crystal, space group, case, method, result, experiment
cubic Ti6InGa, "Pm-3, No. 200", -, r²SCAN, calculated energy band gap 0.00 eV, -
LaYbYHfSe6, R3, -, r²SCAN, rigidity modulus 23 GPa; E-modulus 62 GPa, -
Hf2BiH, P4/nmm, -, r²SCAN+rVV10, density 11.88 g/cm^3; energy relative to competing phases 80 meV/atom; E_coh 4.86 eV per atom; DOS at the Fermi level 0.36 per eV per atom, -
LaSn, Cmcm, -, r²SCAN, bulk elastic modulus 59 GPa, -
tetragonal RhIrCu2, "P4/nmm, No. 129", "(0 0 1) face, slab: large", the study of adsorption in BEEF-vdW (on RPBE's structures), BEEF-vdW error estimate for E_ads(O) 0.22 eV; BEEF-vdW ensemble spread in ΔE_ads(CO) 0.13 eV; BEEF-vdW ensemble uncertainty in the adsorption energy difference between O and CO 0.20 eV, -
tetragonal FeCr3N4, "P4/mmm, No. 123", -, r²SCAN, E_f -0.63 eV per atom, -
tetragonal SmRu2Ge2, "I4/mmm, No. 139", -, r²SCAN, density 9.20 g/cm^3; DOS at the Fermi level 0.426 per eV per atom, -
monoclinic Cs2AlAsS, "C2/m, No. 12", -, HSE06+D3, net magnetic moment μ 0.00 μB/atom, -
cubic Bi4PdO6, "Fd-3m, No. 227", -, r²SCAN, density 8.90 g/cm^3; E_coh 3.77 eV per atom, -
tetragonal Hf5Pd3, "P4/mmm, No. 123", -, r²SCAN, net magnetic moment μ 0.00 μB/atom, -
orthorhombic Rb3VSe4, "Pnma, No. 62", (1 2 0) face, r²SCAN+rVV10, specific surface energy 0.34 J/m², -
rhombohedral Mn8Co13Sb8, "R3m, No. 160", -, r²SCAN, E_f -0.15 eV per atom, -
(HBr)(HI), Pmn21, -, "derived from HSE06, and from the study of self-trapping (r²SCAN+rVV10, with the carrier's self-interaction removed), with any spin-orbit correction", calculated band gap (including any spin-orbit correction) minus the self-trapped hole level depth 3.38 eV, -
orthorhombic Ac2TiO5, "Pnma, No. 62", -, r²SCAN, density 7.24 g/cm^3; energy relative to competing phases 42 meV/atom; E_coh 6.85 eV per atom, -
orthorhombic Na2CuP, "Cmcm, No. 63", -, r²SCAN, volume per atom 19.4 A^3/atom, volume 20.05 Å³/atom (diffraction)
trigonal Sr4Cd2As2Se3, "P-3m1, No. 164", (01-14) face, r²SCAN+rVV10, specific surface energy 0.63 J/m², -
tetragonal MgTiVO4, "P4122, No. 91", -, r²SCAN+U, volume per atom 10.9 A^3/atom, -
Mg5Te4S, I-4m2, -, "the study of doping limits (r²SCAN+rVV10, against HSE06's band edges)", n-type doping limit below the CBM -0.31 eV; EF − EV at the p-type doping limit 0.33 eV; larger of the doping-limit offsets EC − E_lim(n) and E_lim(p) − EV 0.33 eV, -
InSb-IV, Cmcm, (100) surface, RPBE, work function φ 4.18 eV, "InSb (zincblende, F-43m): work function 4.8 eV (300 K)"
BaSnN2, R-3m, -, r²SCAN, rigidity modulus 54 GPa; E-modulus 143 GPa, -
triclinic ferric vanadate, "P-1, No. 2", -, r²SCAN+U, density 3.64 g/cm^3; energy relative to competing phases 0 meV/atom, density 3650 kg/m³
Ba2LuHfHO5, Pma2, -, r²SCAN, volume per atom 15.2 A^3/atom, -
monoclinic KBiO2, "C2/c, No. 15", -, "a learned potential, on slabs that it relaxed and DFT didn't", "⟨γ⟩_Wulff (MLIP-relaxed slabs, not DFT-relaxed) 0.40 J/m²; surface area share of the dominant form in the equilibrium morphology (slabs relaxed by ML potential, not DFT) 29 %; flatness of the Wulff polyhedron based on surface slabs relaxed only with a machine-learned force field 1.35; Wulff shape elongation (MLIP-relaxed slabs, no DFT relaxation) 1.26; Wulff particle sphericity Ψ (surface slabs relaxed by a machine-learning force field, not DFT) 0.89", -
monoclinic Ga7RhO11F2, "C2/m, No. 12", -, r²SCAN+rVV10, density 5.99 g/cm^3; energy relative to competing phases 32 meV/atom; E_coh 4.90 eV per atom, -